Boltzmann equation in r2SCAN predicts that gamma-TeO2 in P212121 has an off-diagonal share of the lattice thermal conductivity at room temperature from r2SCAN Boltzmann transport of 8.14 %, a κ<sub>ph</sub> anisotropy ratio (max/min, 300 K, r2SCAN-BTE) of 1.26, a lattice contribution to the thermal conductivity along the least conducting axis at room temperature, calculated by solving the BTE with the r²SCAN functional of 2.33 W/m-K, an average phonon broadening relative to mode frequency at room temperature from the BTE with the r2SCAN functional of 3.01 % and an isotropic average of the lattice thermal conductivity at room temperature at the r2SCAN level of 2.54 W/m-K. In experiments on TeO2 (paratellurite, P41212), the thermal conductivity is 3 W/(m K) (single crystal).

HSE06 gives In<sub>2</sub>SeSn in I-42d a computed band gap E<sub>g</sub> of 0.0 eV.

Boltzmann equation in PBEsol predicts that tetraindium triselenide in Pnnm (temperature: 300) has an average phonon thermal conductivity at room temperature from Boltzmann transport with the PBEsol functional of 0.64 W/m-K, a phonon thermal conductivity κ<sub>ph</sub> in the direction where it is lowest, from the Boltzmann equation with the PBEsol functional at room temperature of 0.45 W/m-K, a lattice thermal conductivity anisotropy κ<sub>max</sub>/κ<sub>min</sub> at room temperature (PBEsol, BTE) of 2.07, an average fractional linewidth Γ/ω at room temperature from the phonon BTE with PBEsol force constants of 4.40 % and a relative contribution of phonon coherences to the lattice thermal conductivity at room temperature (BTE, PBEsol) of 20.00 %. In experiments on it, the thermal conductivity is 0.84 W/(m K) (polycrystal, 323 K, less the electrons' part, laser flash).

r2SCAN predicts that the (2-1-16) facet of MnSe<sub>6</sub>Ti<sub>3</sub> in R-3 has a surface energy per unit area of 0.4 J/m^2.

Boltzmann equation in the hybrid HSE06 gives chalcopyrite ZnGeP2 in I-42d a relative coherence contribution to the lattice thermal conductivity at room temperature (BTE, HSE06) of 0.45 %, a ratio of largest to smallest principal lattice thermal conductivity at room temperature from the phonon Boltzmann equation at the HSE06 level of 1.04, a lowest directional lattice thermal conductivity at room temperature from the Boltzmann transport equation with HSE06 of 40.29 W/m-K, a HSE06 mean relative line width of the phonon modes at room temperature from the Peierls-Boltzmann equation of 0.73 % and an average lattice thermal conductivity at room temperature (HSE06) of 40.89 W/m-K. When it is measured, the thermal conductivity is 0.35 W/(cm K) (chalcopyrite, single crystal).

PBEsol gives GaN<sub>4</sub>Nb<sub>3</sub> in Pm-3m a ρ of 7.98 g/cc, an energy above the convex hull of competing phases of 375 meV atom⁻¹ and an electronic DOS g(E<sub>F</sub>) of 0.58 per eV per atom.

r2SCAN gives the (11-20) surface of ZrTe in P-6m2 a surface energy per unit area of 1.1 J/m^2.

r2SCAN predicts that a (041)-oriented surface of Tb2Co2In intermetallic in Cmmm has a surface energy per unit area of 1.2 J/m^2.

strained cells' stresses (r2SCAN) predicts that AgCd2GaS4 in Pmn21 has a longitudinal modulus C<sub>L</sub> as entered in AMSET of 88 GPa.

r2SCAN predicts that the (10-14) surface of PbNi2InO6 in R3 has a surface energy per unit area of 1.2 J/m^2.

a photodiode's simulation (drift-diffusion, with HSE06's gap and AMSET on r2SCAN's bands) gives scheelite-type hafnium germanate (remark: for evenly absorbed light, since the calculation absorbs none) a PD bandwidth of 1.25 GHz and a saturation current density J<sub>sat</sub> of 489.6 A/cm².

r2SCAN+rVV10 gives Ba2Cd2Bi3 in C2/m a shear elastic modulus of 20 GPa and a Young's modulus (Y) of 50 GPa.